First-principles data

Task: estimate the PBE+U result for Pb9Co2Gd (space group P6/mmm, hexagonal).
Answer: highest spin magnetic moment among all atomic sites 7.160 μB

Task: estimate the r2SCAN result for a sheet of V2S3Se (+2% biaxial strain in its plane).
Answer: highest spin magnetic moment among all atomic sites 1.122 μB, ΔE vs. the undeformed cell 9.466 meV/atom and mean in-plane 2D stress (positive = tensile) 2.517 N/m

Measurements on HgCr2S4 (Fd-3m) find an ordered moment of 2.71 μB (for Cr, 4.2 K).
Q: What does revTPSS give for mercury chromium sulfide (HgCr2S4) (space group Fd-3m, cubic)?
A: The highest spin magnetic moment among all atomic sites is 2.964 μB.

Task: estimate the r2SCAN result for LiCr3Fe2O8 (space group R3m).
Answer: highest spin magnetic moment among all atomic sites 4.100 μB

In the lab, unstrained VMoO5 (P4/n) shows an ordered moment of 0.41 μB (for V, 2 K, neutron powder diffraction).
Task: estimate the HSE06 result for vanadyl molybdate (VMoO5) (space group P4/n, tetragonal) ((001) plane strained biaxially by -1.2%).
Answer: highest spin magnetic moment among all atomic sites 1.000 μB

Experimentally, unstrained NaCrS2 (R-3m) has an ordered moment of 2.48 μB (for Cr, powder neutron diffraction).
Q: What does B3LYP give for O3-type sodium chromium disulfide (space group R-3m, rhombohedral) ((0001) plane strained biaxially by -1%)?
A: The highest spin magnetic moment among all atomic sites is 3.022 μB.

Experimentally, NiTa2O6 (P42/mnm) has an ordered moment of 1.93 μB (tri-rutile, for Ni, 2 K, neutron powder diffraction).
Q: What does r2SCAN give for nickel tantalate (NiTa2O6) (space group P42/mnm, tetragonal)?
A: The highest spin magnetic moment among all atomic sites is 1.690 μB.

Task: estimate the rev-vdW-DF2 result for NiMnP2S6 (space group C2, monoclinic) ((001) biaxial strain, ε_∥ = +2.4%, ε_⊥ = 0).
Answer: highest spin magnetic moment among all atomic sites 4.123 μB, ΔE vs. the undeformed cell 9.879 meV/atom and average in-plane stress (σ_xx + σ_yy)/2 (tensile > 0) 3.452 GPa

Q: What does PBEsol give for NiCo4Fe5 (space group R-3m, rhombohedral) ((0001) plane strained biaxially by +0.75%)?
A: The highest spin magnetic moment among all atomic sites is 2.700 μB and the average in-plane stress (σ_xx + σ_yy)/2 (tensile > 0) is 3.312 GPa.

Task: estimate the r²SCAN+rVV10 result for Cu2Sn3CdO6 (space group P4mm, tetragonal) (remark: doubtful).
Answer: highest spin magnetic moment among all atomic sites 0.217 μB

Task: estimate the r²SCAN+rVV10 result for VHfO4 (space group Cmmm, orthorhombic) (ε_[100] = -0.8%, uniaxial).
Answer: highest spin magnetic moment among all atomic sites 1.009 μB

Experimentally, unstrained LiMnO2 (Pmmn) has an ordered moment of 3.69 μB (for Mn, 11 K, neutron powder diffraction).
Task: estimate the HSE06 result for orthorhombic lithium manganese(III) oxide ((010) plane strained biaxially by +1.5%) (remark: doubtful: differences from other cells or methods may come from unequal k-meshes, smearings or other settings).
Answer: highest spin magnetic moment among all atomic sites 3.273 μB

Measurements on CeB6 (Pm-3m) find an ordered moment of 0.7 μB (CaB6 type, for Ce, 1.3 K).
Task: estimate the PBE result for cerium hexaboride (CeB6) (space group Pm-3m, cubic).
Answer: highest spin magnetic moment among all atomic sites 0.687 μB

Q: What does HSE06 give for V3CrO8 (space group Cmmm) (+1.5% biaxial strain in the (001) plane)?
A: The highest spin magnetic moment among all atomic sites is 2.316 μB.

Task: estimate the PBE+U result for MgEuLaCu11 (space group Pmc21).
Answer: highest spin magnetic moment among all atomic sites 6.700 μB

Q: What does PBE+U give for GaMnRbF6 (space group Imma, orthorhombic)?
A: The highest spin magnetic moment among all atomic sites is 4.670 μB.

Q: What does r2SCAN give for CrAg2MgF7 (space group Imma, orthorhombic)?
A: The highest spin magnetic moment among all atomic sites is 2.880 μB.

Q: What does r2SCAN give for AlFeLa2O6 (space group P4/mmm, tetragonal) (remark: doubtful)?
A: The highest spin magnetic moment among all atomic sites is 2.355 μB.

Q: What does PBE+U give for a 2D sheet of NiBrI?
A: The highest spin magnetic moment among all atomic sites is 1.713 μB.

Q: What does PBE+U give for LaSVO6 (space group C2/c)?
A: The highest spin magnetic moment among all atomic sites is 1.850 μB.

In the lab, LiCuVO4 (Imma) shows an ordered moment of 0.31 μB (orthorhombically distorted inverse spinel, single crystal, for Cu, elastic neutron diffraction).
Task: estimate the PBE result for LiCuVO4 (space group Imma).
Answer: highest spin magnetic moment among all atomic sites 0.586 μB

Q: What does r2SCAN give for NaCoP2O7 (space group C2)?
A: The highest spin magnetic moment among all atomic sites is 3.110 μB.

Task: estimate the PBE+U result for Na2Co2B2O7 (space group P-31c).
Answer: highest spin magnetic moment among all atomic sites 3.020 μB

Q: What does PBE give for a sheet of NiCl2?
A: The highest spin magnetic moment among all atomic sites is 1.465 μB.